Calculated properties

When the (100) surface of In2PAs [Pca21, no. 29] (slab thickness = 7.3 Å) is calculated with HSE06, the computed smallest direct gap is 1.931 eV.
When the (100) surface of ZnMgS2 [Pmn21, no. 31] (slab thickness = 11.7 Å) is calculated with HSE06, the computed smallest direct gap is 4.041 eV.
We ran MVS on a sheet of NbS2Br2 [C2/m] (1 layer) and found that its computed smallest direct gap is 1.969 eV.
We ran HSE06 on the (010) surface of CdSnO3 [P21/m] (6.5 Å film) and found that its computed smallest direct gap is 2.588 eV. As measured, bulk CdSnO3 (Pnma) has a band gap of 3.0 eV (powder).
We ran LDA on a nanosheet of PoHgSe2 [C2/m, no. 12] (2 layers thick) and found that its computed smallest direct gap is 0.621 eV.
When the (11-20) surface of PbBaF6 [R-3, no. 148] (slab thickness = 11.1 Å) is calculated with HSE06, the computed smallest direct gap is 5.514 eV.
When the (110) surface of AlLu2LaO6 [Pmn21, no. 31] (slab thickness = 9.3 Å) is calculated with r²SCAN+D3(BJ), the computed smallest direct gap is 2.821 eV.
When Zr4S7Se [Cm] is calculated with GW (G₀W₀@PBEsol), the computed smallest direct gap is 1.662 eV.